Calculated properties

Within DFT (LDA), an atomically thin sheet of CdI2-type HfS2 (number of layers: 3) is found to have a conduction-band effective mass of 0.42 m_0. As measured, AlAs (zincblende, F-43m) has an electron affinity of 3.5 eV (298 K). a (110)-oriented AlAs surface (d_slab = 6.1 Å) was studied in DFT-PBE, where its electron affinity equals 5.0 eV. Cd substituting for B (site 1 of 4) in GaB2As3 in P3m1 (1 in 16) was studied in DFT-r2SCAN, where its substitution energy E_sub equals 1.1 eV. Within DFT-r2SCAN, NiPtMn2 in I4/mmm (remark: not the ground state; doubtful: it includes the strain energy of another functional's geometry) is found to have a formation energy per atom of -0.5 eV atom⁻¹. TiSnSi2O8 in P3, trigonal was studied in MS2 (remark: doubtful: it includes the strain energy of another functional's geometry), where its mixing enthalpy with respect to P321 TiSiO4 and P321 SnSiO4 equals 3.333 meV atom⁻¹. Within DFT-PBEsol, Mg3ZnIn2 in P-62m (remark: doubtful) is found to have a density of states within about 0.4 eV of the Fermi energy of 0.408 states/eV per atom. Within r²SCAN+rVV10, the (001) surface of YbSi in Cmcm (11.5 Å film) (remark: 4f levels left out) is found to have a calculated band gap Eg of 0.0 eV. Within DFT-PBEsol, the point defect Ga_Si in beta-Si3N4 (1 of 12 replaced) (remark: doubtful: the moment doesn't fit the electron count, so bands are partly filled on this k-mesh) is found to have a total spin magnetic moment of the cell of 0.729 μ_B and a largest local magnetic moment (spin contribution) of 0.138 μ_B. Within DFT-PBEsol, Mg4Sb2O in I4/mmm is found to have a lattice parameter along the a axis of 4.314 Å, a c of 14.37 Å, a theoretical density of 4.429 g/cm^3, a mean NN distance of 2.383 Å and a minimum atomic pair distance r_min of 2.157 Å. ordered Sn0.5Ge0.5Sb in I-42d, tetragonal was studied in DFT-r2SCAN, where its calculated band gap Eg equals 0.0 eV. NiZnSe2 in R-3m, rhombohedral was studied in DFT-PBE (remark: without LO-TO splitting), where its highest optical phonon frequency at Γ equals 195 cm-1. CdZn3SO3 in Pm, monoclinic was studied in PBE+U (remark: doubtful: it includes the strain energy of another functional's geometry), where its mixing enthalpy with respect to Amm2 CdZn3O4 and Amm2 CdZn3S4 equals 38.44 meV atom⁻¹. Within DFT-PBEsol, MoGeSi in I4mm, tetragonal is found to have a B0 of 199 GPa. Experiment gives YTaO4 (P2/c) an optical gap of 5.1 eV (at an unstated temperature, from absorption and luminescence, on a powder). a (010)-oriented M'-type YTaO4 surface (d_slab = 10.8 Å) was studied in DFT-PBEsol, where its calculated band gap Eg equals 4.1 eV. Within DFT-PBEsol, HfTaC2 in R-3m is found to have a formation energy per atom of -0.9 eV atom⁻¹. InGa5P6 in P3m1, trigonal was studied in DFT-r2SCAN (remark: doubtful: it includes the strain energy of another functional's geometry), where its formation energy per atom equals -0.5 eV atom⁻¹.